Formula, Symmetry, Case, expt., Theory, Remark, Result
Ca2Ni6P5, I4/mmm, +3% uniaxial strain along [001], -, PBEsol, -, volume 13.5 Å³ per atom
monoclinic yttrium gallium aluminum nitride Y2GaAlN4, P2/m, -, -, PBE, doubtful: it includes the strain energy of another functional's geometry, formation energy -0.98 eV per atom
Ba2TiNbO6, P4/mmm, -, -, SevenNet-l3i5 (machine-learned potential), -, bulk modulus 156 GPa
monoclinic Pt4Se7Te, Cm, -0.8% isotropic strain within the (001) plane, -, r²SCAN+D3(BJ), -, lattice constant a 10.30 Å; lattice constant b 7.487 Å; lattice constant c 8.370 Å; density 9.575 g/cm³; mean distance to the nearest neighbour 2.524 Å; shortest distance from Pt to its first shell of neighbours 2.504 Å
tetragonal yttrium tantalum oxide YTaO4, P-4m2, -, YTaO4 (C2/c): band gap = 5.0 eV (transmittance), GW (G₀W₀@PBE), -, calculated smallest direct gap 4.231 eV
monoclinic Ge4SSe3, Pm, uniaxial strain ε = +3.6% along [100], -, LDA, -, volume 21.1 Å³ per atom
α-Sn, Fd-3m, +0.8% uniaxial strain along [001], unstrained Sn (Fd-3m): volume = 34.19 Å³/atom (diffraction), PBE+D3(BJ), -, volume 36.1 Å³ per atom
orthorhombic lutetium manganese silicide LuMnSi2, Pnma, -, -, PBE, -, volume 15.8 Å³ per atom
tetragonal SnSi4Ge5, I-4m2, -3.6% isotropic strain within the (001) plane, -, HSE06, -, calculated band gap 0.58 eV
2H-MoTe2, P63/mmc, -0.75% biaxial strain in the (0001) plane, -, rev-vdW-DF2, doubtful, hole mass (harmonic mean over directions) 0.745 m_e
B1 PbTe, -, -, "volume = 33.36 Å³/atom (120 K, diffraction)", PBEsol, -, volume 33.2 Å³ per atom
cubic intermetallic LuCu2Li, Fm-3m, -, -, revPBE, -, density of states within about 0.2 eV of the Fermi level 0.674 states/eV per atom; mean Fermi velocity 5.443 10⁵ m/s
orthorhombic cadmium indium aluminum oxide CdInAlO4, Imma, +4.5% isotropic strain within the (001) plane, -, LDA, -, electron effective mass 0.19 electron masses
trigonal Al4Sb3As, P3m1, -, -, PBE, -, lowest optical phonon at the zone centre (negative if imaginary) 41.82 cm⁻¹
orthorhombic intermetallic FeCoPd2, Pmmm, -, -, SevenNet-0 (machine-learned potential), -, formation energy 0.03 eV per atom
monoclinic gallium aluminum nitride GaAl3N4, Pm, "(001) in-plane biaxial strain of +2.25%, no out-of-plane cell relaxation", -, PBEsol, -, lowest optical phonon at the zone centre (negative if imaginary) 175.8 cm⁻¹; mean electronic relative permittivity 4.968; long-wavelength refractive index (mean over directions) 2.229